DFT results

CsNaBe2Cl6 in C2/c
functional: r²SCAN+rVV10
magnetic moment per atom: 0.00 μB/atom

Ti2O3 in P-4m2
functional: PBEsol
volume: 9.0 Å³ per atom
measured: Ti2O3 (R-3c): volume = 10.44 Å³/atom (diffraction)

CsAsCl6 in P1
functional: r²SCAN+rVV10
volume: 29.3 Å³ per atom

RbNb3S6 in P-3m1
functional: r2SCAN
formation energy: -1.36 eV per atom

RbLuSn2O6 in C2/m
functional: r2SCAN
volume: 15.9 Å³ per atom

Pd2InSb in P-6m2
functional: r2SCAN
formation energy: -0.48 eV per atom

IrGaGe in F-43m
functional: PBEsol
crystal density: 10.89 g cm⁻³
DOS at the Fermi level: 0.55 per eV per atom

CsHfOF3 in Pmmm
functional: derived from perturbation theory for the dielectric response (r²SCAN)
highest principal index of refraction: 1.74
largest principal Born effective charge of Hf: 7.23 e